When an atomically thin sheet of ZnSnBr$_{6}$ is calculated with hybrid DFT (HSE06), the CBM depth below vacuum is 4.74 eV.
We ran HSE06@PBE on Li$_{3}$As (space group P6$_{3}$/mmc, hexagonal) and found that its theoretical minimum direct band gap is 2.495 eV.
When BaSrO$_{2}$ (space group R$\bar{3}$m, rhombohedral) (-1.5% biaxial strain in the (0001) plane) is calculated with PBEsol+D3(BJ), the average electron effective mass is 0.50 m0.
When the bismuth aluminum oxide BiAl3O6 (space group R3) is calculated with DFT-PBEsol, the enthalpy of formation is -2.55 eV per atom.
We ran PET-OMat-S (machine-learned potential) on Sr$_{2}$TiCrO$_{6}$ (space group P4/mmm, tetragonal) (-2.25% biaxial strain in the (001) plane) and found that its strain-induced change in total energy is 11.61 meV/atom and its average of the two in-plane principal stresses (tension taken as positive) is -7.484 GPa.
When chalcopyrite AgInS$_{2}$ (space group I$\bar{4}$2d, tetragonal) is calculated with MACE-MPA-0+D3(BJ) (machine-learned potential), the cell volume per atom is 24.4 Å³/atom. When it is measured, the volume is 24.16 Å³/atom (diffraction).
We ran DFT-PBEsol on LiAsO$_{3}$ (space group R$\bar{3}$c, rhombohedral) (+1.5% biaxial strain in the (0001) plane, other dimensions held) and found that its mean nearest-neighbour (NN) spacing is 1.762 Å, its d$_{min}$(Li–first shell) is 2.141 Å and its distance from lithium to the furthest atom in its first coordination sphere is 2.141 Å.
When CeIr$_{5}$ (space group P6/mmm, hexagonal) is calculated with MACE-MPA-0 (machine-learned potential), the cell volume per atom is 17.7 Å³/atom. Measurements on it find a volume of 17.43 Å³/atom (diffraction).
When Cd3Ga (space group R-3m) is calculated with DFT-PBE, the enthalpy of formation is 0.03 eV per atom.
When PbSrTi2O6 (space group P4/mmm) is calculated with DFT (r2SCAN), the enthalpy of formation is -3.03 eV per atom.
When fluorite-type SrCl$_{2}$ (space group Fm$\bar{3}$m, cubic) (+2% biaxial strain in the (001) plane) is calculated with GW (G0W0 from PBE), the theoretical energy band gap is 7.38 eV. Experiment gives unstrained SrCl2 (Fm-3m) a band gap of 7.5 eV (Cl K and L2).
When GaAlO3 (space group R-3) (-0.75% biaxial strain in the (0001) plane) is calculated with DFT-PBE, the strain-induced change in total energy is 1.779 meV/atom and the average of the two in-plane principal stresses (tension taken as positive) is -3.733 GPa.
We ran MACE-MPA-0 (machine-learned potential) on Ti$_{2}$NbMoS$_{8}$ (space group C2/m, monoclinic) and found that its enthalpy of formation is -0.99 eV per atom.
When ZnSnS$_{2}$ (space group P$\bar{6}$m2, hexagonal) (at 0.5 GPa) is calculated with rev-vdW-DF2, the unit-cell edge length a is 3.831 Å, the unit-cell edge length c is 16.89 Å, the crystal density is 3.842 g/cm^3, the mean nearest-neighbour (NN) spacing is 2.433 Å, the d$_{min}$(Zn–first shell) is 2.233 Å and the distance from zinc to the furthest atom in its first coordination sphere is 2.233 Å.
When Sc$_{3}$InN$_{4}$ (space group P$\bar{4}$3m, cubic) is calculated with rev-vdW-DF2, the average electron effective mass is 0.32 m0.
When an atomically thin sheet of TaMoSe$_{4}$ is calculated with DFT-PBEsol, the workfunction is 5.48 eV.
When Ta$_{3}$N$_{5}$ (space group Cmcm, orthorhombic) (-1.6% biaxial strain in the (001) plane) is calculated with DFT-PBE, the unit-cell edge length a is 3.844 Å, the unit cell dimension b is 10.15 Å, the unit-cell edge length c is 10.48 Å, the crystal density is 9.960 g/cm^3, the mean nearest-neighbour (NN) spacing is 1.988 Å and the d$_{min}$(N–first shell) is 1.945 Å. In experiments on Ta3N5 (Cmcm), a = 3.893, b = 10.264, c = 10.264 Å (diffraction, on the paper's own axes). In experiments on unstrained Ta3N5 (Cmcm), the density is 9.85 g/cm³.
We ran PET-OMat-S (machine-learned potential) on ZnCdAl (space group P4mm, tetragonal) and found that its cell volume per atom is 19.2 Å³/atom.
When Ti$_{2}$SiGe$_{3}$ (space group C2, monoclinic) is calculated with WC, the density of states within about 0.4 eV of the Fermi energy is 0.367 states/eV per atom.
When Nb3W2Mo2 (space group Fmm2) (+2.25% biaxial strain in the (001) plane, other dimensions held) is calculated with LAK, the density of states within about 0.2 eV of the Fermi energy is 0.703 states/eV per atom.
When SiO$_{2}$ (space group I4$_{1}$/amd, tetragonal) (at 4 GPa) is calculated with non-SCC DFTB (tight binding), the enthalpy difference with respect to the P41212 structure is 214.7 meV/atom.
When MoFe$_{2}$Al (space group I4/mmm, tetragonal) (+1.5% biaxial strain in the (001) plane) is calculated with DFT (LDA), the net magnetization is 0.00 Bohr magnetons per atom.
When TaVSi$_{4}$ (space group P6$_{2}$22, hexagonal) is calculated with DFT (LDA), the enthalpy of formation is -0.54 eV per atom.
When a sheet of NiO is calculated with DFT (LDA), the density of states within about 0.2 eV of the Fermi energy is 0.979 states/eV per atom, the spin polarisation in the vicinity of the Fermi level is -31.46 % and the highest spin magnetic moment among all atomic sites is 0.715 Bohr magnetons.